First-principles data

Compound & Symmetry & Case & Method & Remark & Mean atomic volume [A^3/atom] & measured \\
\hline
P2 Ru2 S1 Se1 & P-1 & ordered P-1 structure with 36% unlike-atom pairs & PET-OMAD-S (machine-learned potential) & - & 15.4 & - \\
Co4 Mn3 Sn2 & P-3m1 & - & PET-OMat-S (machine-learned potential) & - & 13.5 & - \\
Br1 La1 O2 Sn1 & I4mm & - & r²SCAN & - & 21.1 & - \\
Cd1 Ni1 Sn2 U2 & P-6m2 & - & PET-OMat-S (machine-learned potential) & - & 21.6 & - \\
ordered Cd0.4Hg0.6S & R3m & uniaxial strain ε = -2.4% along [1-100] & PBEsol & - & 25.1 & - \\
Cu1 Lu1 O2 & R-3m & - & PBEsol & - & 14.4 & - \\
scandium monophosphide (ScP) & P63/mmc & initial structure: wurtzite & AM05 & - & 22.5 & ScP (Fm-3m): volume 18.74 Å³/atom (diffraction) \\
C1 S14 & R-3m & P = 1 GPa & r2SCAN+D3(BJ) & - & 23.7 & C1 S14 (R-3m) at ambient pressure: volume 25.30 Å³/atom (diffraction) \\
Sc2YAlN4 & Cm & - & PBEsol & doubtful: it relaxed to a cell whose proportions differ from the given one's by over 8% & 11.6 & - \\
Br3 Cl1 Ge1 Tl2 & Immm & - & rSCAN & - & 33.1 & - \\
WSeTe & P1 & - & r2SCAN+D3(BJ) & - & 24.0 & - \\
Ir1 Pd3 Te6 & Cm & - & MACE-MPA-0 (machine-learned potential) & - & 24.9 & - \\
Ga4Te2SeS & R3m & - & LDA & - & 25.2 & - \\
chalcopyrite CuGaS2 & I-42d & -3.6% biaxial strain in the (110) plane & PBEsol & - & 17.5 & unstrained CuGaS2 (I-42d): volume 18.72 Å³/atom (diffraction) \\
Al4 Lu2 Ni1 Si2 & I4/mmm & - & MACE-MPA-0 (machine-learned potential) & - & 17.4 & - \\
Al2 Cu1 Ni1 Rh2 & Cmmm & - & r²SCAN & - & 15.4 & - \\
zirconium monosulfide (ZrS) & P4/nmm & uniaxial strain ε = +1% along [100] & r²SCAN & - & 18.0 & unstrained ZrS (P4/nmm): volume 19.88 Å³/atom (diffraction) \\
gamma-gallium monoselenide & - & uniaxial strain ε = +1% along [11-20] & r2SCAN+D3(BJ) & - & 24.6 & unstrained GaSe (P63/mmc): volume 24.24 Å³/atom (diffraction) \\
WCo3Si5 & I-4m2 & - & AM05 & - & 13.1 & - \\
Fe1 Ge2 Sc2 Zn4 & I4/mmm & - & GAM & - & 17.8 & - \\
PbBi2O6 & P-31m & - & PET-OMat-S (machine-learned potential) & - & 16.8 & - \\
InScB2N4 & I-42m & - & PBEsol & - & 9.6 & - \\
Nb1 Pd1 Si1 & Pnma & - & PBEsol & - & 14.8 & - \\
HfTiNi4Si4 & Cmmm & - & PBEsol & - & 13.0 & - \\
L10 titanium monoaluminide & - & uniaxial strain ε = +1% along [001] & HSE06 & - & 16.1 & - \\
RuAl2 & I4/mmm & -1.5% biaxial strain in the (100) plane & r²SCAN & - & 13.4 & - \\
As2 Ga1 In5 Sb4 & Cm & ε_biax = -0.5% in the (010) plane & r²SCAN & - & 31.6 & - \\
MgCuSn2Sb4 & I-4 & - & HSE06 & - & 32.1 & - \\
MnFe4Pt2Ni & P2/m & Pmmm order & MACE-MPA-0 (machine-learned potential) & - & 13.0 & - \\
LuMg2La & Fm-3m & - & PET-OMat-S (machine-learned potential) & - & 28.5 & - \\
WMo2S2Se4 & Cm & -2.4% biaxial strain in the (001) plane & rev-vdW-DF2 & - & 19.1 & - \\
Ti2Nb2FeAl7 & Imm2 & - & PET-OMat-S (machine-learned potential) & - & 15.7 & - \\